europium iron arsenide (space group I4/mmm, no. 139) by r²SCAN → volume 19.1 Å³ per atom [expt.: volume 18.50 Å³/atom (diffraction)]
lithium yttrium bromide (space group C2, no. 5) by r2SCAN+rVV10 → volume 25.6 Å³ per atom
CuLiNa2Te2 (space group P-4m2, no. 115) by r²SCAN → volume 23.4 Å³ per atom
Lu4Ba3O9 (space group R32, no. 155) by HSE06 → volume 16.2 Å³ per atom [expt.: Lu4Ba3O9 (R3): volume 16.24 Å³/atom (diffraction)]
Fe3Li4O8 (space group C2, no. 5) by r2SCAN+U → volume 9.0 Å³ per atom
chromium(III) vanadate (space group I41md, no. 109) by PBE → volume 9.9 Å³ per atom [expt.: CrVO4 (Cmcm): volume 11.38 Å³/atom (diffraction)]
Ta2VO10As (space group Cm, no. 8) by r²SCAN → volume 16.1 Å³ per atom
TaSrAsO6 (space group P-6c2, no. 188) by r²SCAN → volume 13.6 Å³ per atom
PdMnF6 (space group P21/c, no. 14) by r2SCAN+U → volume 13.0 Å³ per atom
Be2CaN2 (space group P4/mbm, no. 127) by HSE06 → volume 10.8 Å³ per atom [expt.: Be2CaN2 (I4/mcm): volume 10.64 Å³/atom (diffraction)]
BeGeB2O6 (space group R-3, no. 148) by r²SCAN → volume 7.7 Å³ per atom
NiCuLi2O4 (space group I-4m2, no. 119) by r²SCAN → volume 8.2 Å³ per atom
Cr3FeMn4F20 (space group P-1, no. 2) by HSE06 → volume 13.1 Å³ per atom
vanadyl arsenate (space group P4/n, no. 85) by r²SCAN → volume 12.3 Å³ per atom [expt.: VO(AsO4) (P21/c): volume 11.92 Å³/atom (298 K, diffraction)]
ZrMnSi (space group P4/nmm) by r2SCAN+rVV10 → volume 15.8 Å³ per atom
Hf2LaKS6 (space group Cm, no. 8) by r²SCAN → volume 30.1 Å³ per atom
K3CrMn2P3 (space group Pmmn) by r²SCAN → volume 22.7 Å³ per atom
VMn4O5 (space group C2/m, no. 12) by r2SCAN+U → volume 10.8 Å³ per atom
Ir2Co2Fe (space group P63/mmc, no. 194) by r²SCAN → volume 12.6 Å³ per atom
KCsSe (space group R-3m, no. 166) by PBE → volume 45.1 Å³ per atom
AlZn3Ta2 (space group R-3m, no. 166) by r²SCAN → volume 14.7 Å³ per atom
Li6CuO10 (space group Cm, no. 8) by PBE → volume 9.3 Å³ per atom
WKF7 (space group R3m, no. 160) by HSE06 → volume 20.1 Å³ per atom
CuNaTe (space group P4/nmm, no. 129) by PBE → volume 23.1 Å³ per atom [expt.: volume 22.73 Å³/atom (diffraction)]
HgAu2Pd4Ho (space group I4/mmm, no. 139) by vdW-DF3-opt2 → volume 17.1 Å³ per atom
SrCaS2 (space group R-3m) by r2SCAN+rVV10 → volume 25.0 Å³ per atom
GaFeF6 (space group R-3, no. 148) by r2SCAN+U → volume 12.1 Å³ per atom
BiLaBa2O6 (space group P21/c, no. 14) by PBE → volume 17.4 Å³ per atom
Nb3KO4F2 (space group C2, no. 5), spin-paired calculation by r²SCAN → volume 15.3 Å³ per atom
InNaTe2 (space group I4/mcm, no. 140) by r2SCAN+rVV10 → volume 30.8 Å³ per atom [expt.: volume 31.53 Å³/atom (diffraction)]
H2SeO2Cl2 (space group P1, no. 1) by r2SCAN+D4 → volume 17.5 Å³ per atom
UOsIrBe2 (space group P4/nmm) by r²SCAN → volume 14.5 Å³ per atom